DFT results

crystal	symmetry	system	functional	remark	result	experiment
Nb2TiN3 (niobium titanium nitride)	Immm, No. 71	+1.5% biaxial strain in the (100) plane	r2SCAN meta-GGA	-	calculated band gap 0.00 eV	-
Y3Te2S2	C2/m, No. 12	-	DFT-LDA	doubtful: it includes the strain energy of another functional's geometry	formation energy -1.83 eV per atom	-
C12H4I4Se2S4	P-1, No. 2	-	rVV10	-	shear modulus (Hill average) 8.95 GPa; Young's modulus (Hill average) 22.96 GPa; Poisson's ratio (Hill average) 0.282	-
ordered Mg0.2Zn0.4Hg0.4Te	Cm, No. 8	-	PET-OMat-S (machine-learned potential)	-	volume 33.3 Å³ per atom	-
C22H19NOSe	P1, No. 1	-	HSE06+D3(BJ)	-	lowest optical phonon at the zone centre (negative if imaginary) 43.60 cm⁻¹	-
WAlO4 (tungsten aluminum oxide)	Cmmm, No. 65	+1.5% uniaxial strain along [010], other dimensions held	r2SCAN-L	-	density of states within about 0.2 eV of the Fermi level 0.181 states/eV per atom	-
germanium disulphide (GeS2)	P4_2/nmc, No. 137	+1% uniaxial strain along [001]	GLLB-SC	-	calculated band gap 2.43 eV	unstrained GeS2 (phase not stated): band gap 3.4 eV
germanium(IV) selenide (GeSe2)	C2/c, No. 15	-	r2SCAN meta-GGA	-	volume 28.1 Å³ per atom	-
Li2CdTe2 (lithium cadmium telluride)	P2_1/m, No. 11	-	HSE06 hybrid DFT	-	calculated smallest direct gap 1.279 eV	-
mitrofanovite Pt3Te4	R-3m, No. 166	at 1 GPa	MACE-MPA-0 (machine-learned potential)	-	volume 24.5 Å³ per atom	Pt3Te4 (R-3m) at ambient pressure: volume 23.21 Å³/atom (diffraction)
PbNb6O16 (lead niobium oxide)	Amm2, No. 38	-	GGA-PBEsol	-	calculated smallest direct gap 2.307 eV	-
nickel hexathiohypodiphosphate (NiPS3)	C2/m, No. 12	-	HSE06 hybrid DFT	-	calculated band gap 2.83 eV	band gap 1.6 eV (monoclinic, approximate)